First-principles data

According to optB88-vdW, Sr$_2$HfO$_4$ (I4/mmm) (constrained to the Sr$_2$TiO$_4$ lattice) (remark: without LO-TO splitting) has a highest phonon wavenumber at q = 0 (without LO–TO splitting) of 749 cm-1.

At the PBEsol level, a free-standing 2D crystal of WTaS$_3$Se shows a DOS within ~0.2 eV of E$_F$ of 0.412 states/eV per atom.

According to PBEsol, rutile NbO2 (P42/mnm) has an incompressibility of 254 GPa. In experiments on NbO2 (I41/a), the bulk modulus is 235 GPa.

According to PBEsol, PbCaHf$_2$O$_6$ (P4/mmm) (P = 3 GPa) has a cell volume per atom of 13.4 Å³ per atom.

According to PBE, CdSnO$_3$ (cadmium metastannate) (R32) ((11$\bar{2}$0) biaxial strain, ε = +1.5%) has a computed minimum direct band gap of 0.501 eV. In experiments on unstrained CdSnO3 (Pnma), the band gap is 3.0 eV (powder).

At the WC level, SnSiGe$_2$ (P$\bar{4}$m2) (+2.4% uniaxial strain parallel to [001]) shows a cell volume per atom of 25.0 Å³ per atom.

According to PBEsol, Pt2IrIn (P4/mmm) has an elastic stiffness constant C$_{13}$ of 195.2 GPa, an elastic stiffness constant C$_{33}$ of 347.6 GPa, an elastic stiffness constant C$_{44}$ of 120.6 GPa, an intraband plasma frequency ω$_p$ (isotropic average) of 5.781 eV, an intraband plasma frequency ω$_p$ (E ∥ ab) of 5.997 eV and a ħω_p,c of 5.323 eV.

At the SevenNet-l3i5 (machine-learned potential) level, W$_2$MoO$_9$ (Cmmm) ((001) biaxial strain, ε = +2.4%) shows a total energy per atom referenced to zero strain of 22.05 meV atom⁻¹ and an average in-plane stress (tensile positive) of 9.029 GPa.

According to HSE06@PBE, a free-standing 2D crystal of AlIn$_4$GaTe$_3$Se$_3$ (biaxially strained in plane by +1.5%) has a computed VBM–CBM gap of 1.88 eV.

At the PBE level, Sc$_4$Ga$_3$BN$_8$ (Pm) (P = 1.5 GPa) shows a maximum distance from Ga to its first-shell neighbors of 2.121 Å and a (V − V$_0$)/V$_0$ of -1.064 %.

At the PBE level, a free-standing 2D crystal of TaWS$_4$ shows a mean nearest-neighbour distance of 2.436 Å, a vertical distance between the top and bottom atoms of 3.135 Å, a lattice parameter a of 3.271 Å, a lattice parameter b of 5.685 Å and a ⟨d$_{NN}$⟩ (S site, 3-fold coordination) of 2.449 Å.

According to PBE, MgMnOS (Cm) ([100] axis strained by +3.6%, remaining dimensions unchanged) has a magnetic moment per atom of 0.00 μB/atom.

According to WC, AlSiGeNbO$_8$ (I$\bar{4}$m2) has a computed VBM–CBM gap of 3.30 eV.

According to PBEsol, AlB$_2$P$_2$As (P3m1) has a cell volume per atom of 14.5 Å³ per atom.

According to PET-MAD-S 1.6 (machine-learned potential), SnGe$_5$N$_8$ (R$\bar{3}$m) (P = 8 GPa) has a cell volume per atom of 10.1 Å³ per atom.

According to PBEsol, PTaO$_4$ (Cmmm) has a maximum distance from O to its first-shell neighbors of 1.766 Å.

According to PBEsol, SrMg$_2$F$_6$ (P$\bar{3}$m1) has a reciprocal of the direction-averaged inverse hole effective mass of 3.086 mₑ.

According to PET-OMat-S (machine-learned potential), rock-salt silver(I) chloride (Fm$\bar{3}$m) ((001) biaxial strain, ε = -1%) has a total energy per atom referenced to zero strain of 0.582 meV atom⁻¹ and an average in-plane stress (tensile positive) of -0.431 GPa.

According to PBEsol, Ga2AlP3 (Cc) has a cell volume per atom of 20.2 Å³ per atom.

At the PET-OMat-S (machine-learned potential) level, GeMoO$_5$ (Pmn2$_1$) shows a G$_{Hill}$ of 63.03 GPa, a Young's modulus (Voigt–Reuss–Hill average) of 166.5 GPa, a polycrystalline Poisson's ratio ν (Hill average) of 0.321, a longitudinal sound speed in the polycrystalline material of 7.164 km/s, an isotropic aggregate V$_S$ of 3.679 km/s and a Θ$_D$ (elastic) of 526.3 K.

According to SevenNet-0 (machine-learned potential), In4O4SeS (P-6m2) (-0.5% biaxial strain in the (0001) plane) has a cell volume per atom of 15.7 Å³ per atom.

At the PBEsol level, GaBP$_2$ (P3m1) ((0001) biaxial strain, ε = -0.8%) shows a lowest optical phonon frequency at Γ (imaginary shown as negative) of 114.7 cm-1.

According to r2SCAN, kyanite (Al$_2$SiO$_5$) (P = 4.5 GPa) has a cell volume per atom of 9.0 Å³ per atom. Measurements on Al2SiO5 (P-1) at ambient pressure find a volume of 9.13 Å³/atom (diffraction).

According to HSEsol, Mn$_2$SeTe (R3m) (AFM, alternating (0001) planes) has a highest spin magnetic moment among all atomic sites of 4.294 Bohr magnetons.